With LDA, we obtain for Bi<sub>2</sub>FeO<sub>6</sub>Sc (P4/mmm) (fixed Bi<sub>2</sub>FeAlO<sub>6</sub> cell) a density of states within about 0.2 eV of the Fermi level of 0.415 states/eV per atom, a spin polarisation near the Fermi level of -78.53 % and a largest spin moment on one atom of 1.203 μB.
Calculations on ReZr2S2Se4 (P3m1) with r2SCAN+rVV10 yield a density of states within about 0.2 eV of the Fermi level of 0.324 states/eV per atom.
With LDA (VWN), we obtain for W<sub>2</sub>Zr<sub>3</sub> (I4/mmm) a density of states within about 0.2 eV of the Fermi level of 1.502 states/eV per atom.
Calculations on La<sub>2</sub>Pt<sub>4</sub>Si<sub>3</sub>Ta (P-4m2) with r²SCAN yield a density of states within about 0.2 eV of the Fermi level of 0.570 states/eV per atom, a shear modulus (Hill average) of 54.05 GPa, a Young's modulus (Hill average) of 145.4 GPa, an elastic constant C11 of 241.3 GPa, an elastic constant C12 of 87.54 GPa and an elastic constant C13 of 135.9 GPa.
Calculations on NbO<sub>4</sub>Zr (R-3m) (+2% axial strain along [0001] at fixed cross-section) with r²SCAN yield a density of states within about 0.2 eV of the Fermi level of 1.080 states/eV per atom, an energy relative to the unstrained cell of 3.780 meV/atom and a uniaxial stress, positive in tension of 6.114 GPa.
Calculations on Bi<sub>2</sub>CuO<sub>6</sub>Pt (R3) with r2SCAN-L yield a density of states within about 0.2 eV of the Fermi level of 0.396 states/eV per atom, a spin polarisation near the Fermi level of -94.12 % and a largest spin moment on one atom of 0.524 μB.
With WC, we obtain for HfU<sub>2</sub> (P6/mmm) a density of states within about 0.2 eV of the Fermi level of 1.886 states/eV per atom and a mean Fermi velocity of 2.023 10⁵ m/s.
In the lab, NpOs2 (Fd-3m) shows an ordered moment of 0.4 μB (polycrystal, for Np, Mössbauer hyperfine field). Calculations on NpOs<sub>2</sub> (Fd-3m) with PBEsol+SOC yield a density of states within about 0.2 eV of the Fermi level of 1.845 states/eV per atom, a largest spin moment on one atom of 2.379 μB and a largest orbital moment on one atom, in size of 1.990 μB.
Calculations on ordered ZnS<sub>0.25</sub>Se<sub>0.25</sub>Te<sub>0.5</sub> (C2/m) with AM05 yield a density of states within about 0.2 eV of the Fermi level of 0.245 states/eV per atom.
Calculations on HfCuSiAs (P4/nmm) with WC yield a density of states within about 0.2 eV of the Fermi level of 0.182 states/eV per atom.
Calculations on tetragonal As<sub>2</sub>BaNi<sub>2</sub> with LDA yield a density of states within about 0.2 eV of the Fermi level of 0.752 states/eV per atom.
Calculations on Hf<sub>3</sub>NiP (Cmcm) with BEEF-vdW yield a density of states within about 0.2 eV of the Fermi level of 0.497 states/eV per atom.
With GGA-PBEsol, we obtain for CaIn<sub>2</sub> (P6<sub>3</sub>/mmc) (+4.5% biaxial strain in (11-20), no Poisson relaxation) a density of states within about 0.2 eV of the Fermi level of 0.199 states/eV per atom, an energy relative to the unstrained cell of 29.19 meV/atom and a mean in-plane stress, positive in tension of 3.556 GPa.
With HSE, we obtain for YC (Cmcm) (on the lattice of YB) a density of states within about 0.2 eV of the Fermi level of 0.416 states/eV per atom and a mean Fermi velocity of 5.165 10⁵ m/s.
Calculations on δ′-NTi<sub>2</sub> (uniaxial [001] strain of +1.2%) with WC yield a density of states within about 0.2 eV of the Fermi level of 0.415 states/eV per atom, an energy relative to the unstrained cell of 1.524 meV/atom and a uniaxial stress, positive in tension of 3.358 GPa.
With r2SCAN+rVV10, we obtain for SeTe (C2/m) (+2% biaxial strain in (001), no Poisson relaxation) a density of states within about 0.2 eV of the Fermi level of 0.301 states/eV per atom and a mean Fermi velocity of 7.632 10⁵ m/s.
Calculations on CoGe<sub>2</sub>Ni<sub>2</sub>Ti (P4mm) with optB86b-vdW yield a density of states within about 0.2 eV of the Fermi level of 1.137 states/eV per atom, a spin polarisation near the Fermi level of -26.32 % and a largest spin moment on one atom of 1.003 μB.
Calculations on I<sub>6</sub>PbPd (R-3m) with HSE (remark: doubtful: the k-mesh, or the interpolation on it, may be too coarse) yield a density of states within about 0.2 eV of the Fermi level of 0.137 states/eV per atom.
Calculations on CCoN<sub>2</sub> (P6<sub>3</sub>/mmc) with r²SCAN yield a density of states within about 0.2 eV of the Fermi level of 0.334 states/eV per atom.
With GGA-PBEsol, we obtain for Ta2CrFeRu2 (C2/m) (+3% uniaxial strain along [100]) a density of states within about 0.2 eV of the Fermi level of 1.080 states/eV per atom, a spin polarisation near the Fermi level of -12.38 %, a largest spin moment on one atom of 1.375 μB, an energy relative to the unstrained cell of 11.77 meV/atom and a uniaxial stress, positive in tension of 8.690 GPa.
With r²SCAN, we obtain for Al<sub>4</sub>Au<sub>2</sub>PdPtSr<sub>2</sub> (Amm2) (fixed Ca<sub>2</sub>PdPtAu<sub>2</sub>Al<sub>4</sub> cell) a density of states within about 0.2 eV of the Fermi level of 0.462 states/eV per atom.
Calculations on Al<sub>3</sub>CuRu (I4mm) (sheared by +4.5% between the [110] and [001] axes) with GGA-PBEsol yield a density of states within about 0.2 eV of the Fermi level of 0.272 states/eV per atom, an energy relative to the unstrained cell of 9.074 meV/atom and a shear stress of 4.818 GPa.
With TM, we obtain for CaO<sub>6</sub>PPd (P312) (remark: doubtful: the average over energy may be far from the value at the Fermi level itself, and can even change the other way) a density of states within about 0.2 eV of the Fermi level of 0.682 states/eV per atom.
With AM05, we obtain for V2Al (Cmcm) a density of states within about 0.2 eV of the Fermi level of 0.894 states/eV per atom and an energy relative to the I4/mmm structure of 31.87 meV/atom.